Calculated properties

1. 6H-BaFeO3, iridium substituting for iron (site 1 of 2), substituted fraction x = 1/6: DFT (r2SCAN) lattice constant a 5.679 Å, lattice constant c 13.90 Å, change in volume per atom 3.717 %
2. Ni2Si3 [P63/mmc, hexagonal], aluminum substituting for nickel, substituted fraction x = 1/12: vdW-DF2 density of states within about 0.4 eV of the Fermi level 0.280 states/eV per atom
3. Mg3TaPd4(110) slab [P4/mmm, tetragonal], 4.1 Å thin film: DFT-PBEsol surface energy 1.61 J/m2
4. NiCu2Al [I-4m2], (100) surface, 5.4 Å film: EAM (force field) surface energy 1.48 J/m2
5. V-phase Sc2AlSi2(100) slab, 13.1 Å thin film: DFT (r2SCAN) density of states within about 0.2 eV of the Fermi level 0.439 states/eV per atom
6. Mg2Au9 [P-1, triclinic], neutral magnesium vacancy defect, Mg-rich environment, 33 atoms per supercell: DFT (r2SCAN) defect formation energy 2.04 eV
7. LiYB4H16 [P-42m, tetragonal], neutral boron vacancy defect, 44-atom cell, chemical potentials of the pure elements: DFT (LDA) (remark: doubtful: it includes the strain energy of another functional's geometry) defect formation energy 2.62 eV
8. ordered Rb0.5K0.5N2 [C2/m, monoclinic]: r2SCAN+SOC (remark: doubtful: it includes the strain energy of another functional's geometry) energy of formation -0.19 eV/atom
9. Ba2SrFeO6 [I4/m, tetragonal]: MS-PBEl density of states within about 0.4 eV of the Fermi level 0.399 states/eV per atom, spin polarisation near the Fermi level -89.15 %, largest spin moment on one atom 2.351 μB
10. ZrTa5Al2C4 [P-3m1, trigonal], niobium substituting for tantalum (site 3 of 3), substituted fraction x = 1/20: DFT (r2SCAN) density of states within about 0.4 eV of the Fermi level 0.244 states/eV per atom
11. L21 TiPd2In: hybrid DFT (HSE06) density of states within about 0.4 eV of the Fermi level 0.582 states/eV per atom
12. Hg3ZnSe2Te2 [Pm], neutral Hg vacancy (site 2 of 3), 32-atom cell, from the pure elements: SevenNet-l3i5 (machine-learned potential) defect formation energy 0.39 eV
13. La2PdZn(110) slab [P21/m, monoclinic], 10.6 Å thin film: hybrid DFT (HSE06) computed band gap 0.00 eV
14. ordered MoSe1.5Te0.5 [C2/m, monoclinic], two-dimensional crystal, thickness 1 layer: HSE06+D3 computed smallest direct gap 1.918 eV; vs measured: MoSe1.5Te0.5 (alloy, P63/mmc): optical gap 1.42 eV (1 layer, photoluminescence peak)
15. BaScSi(100) slab [P4/nmm, tetragonal], 9.5 Å thin film: TM density of states within about 0.2 eV of the Fermi level 1.235 states/eV per atom
16. K2Mg2AsSb [P4mm]: hybrid DFT (HSE06) elastic constant C44 13.35 GPa, Poisson's ratio (Hill average) 0.224, longitudinal speed of sound in a polycrystal 4.046 km/s, transverse speed of sound in a polycrystal 2.412 km/s, elastic Debye temperature 257.4 K
17. ordered Ga1.5Al0.5NSb [P1, triclinic], neutral nitrogen vacancy defect (site 2 of 4), cell size N_atoms = 32: hybrid DFT (HSE06) density of states within about 0.4 eV of the Fermi level 0.160 states/eV per atom
18. Ba2SrS3 [P-3m1], (10-10) surface, 7.6 Å film: hybrid DFT (HSE06) mean distance to the nearest neighbour 2.942 Å, distance between the film's outermost nuclei 6.173 Å, shortest distance between two atoms 2.796 Å
19. TiV5(100) slab [Cmmm, orthorhombic], 6.4 Å thin film: HSEsol density of states within about 0.2 eV of the Fermi level 1.005 states/eV per atom
20. TaNiP(010) slab [Pnma, orthorhombic], 3.6 Å thin film: HISS+SOC computed band gap 0.00 eV
21. Mg3HfAu4(110) slab [P4/mmm, tetragonal], 11.4 Å thin film: r2SCAN+SOC density of states within about 0.2 eV of the Fermi level 0.498 states/eV per atom
22. Cs2LiCrBr6(10-10) slab [P-3m1, trigonal], 19.3 Å thin film: hybrid DFT (HSE06) computed band gap 2.87 eV
23. MgZr3N [Pmmm], neutral N vacancy, 30-atom cell: hybrid DFT (HSE06) density of states within about 0.4 eV of the Fermi level 0.505 states/eV per atom
24. MoPAs(010) slab [Cmc21, orthorhombic], 22.9 Å thin film: DFT (r2SCAN) work function 4.84 eV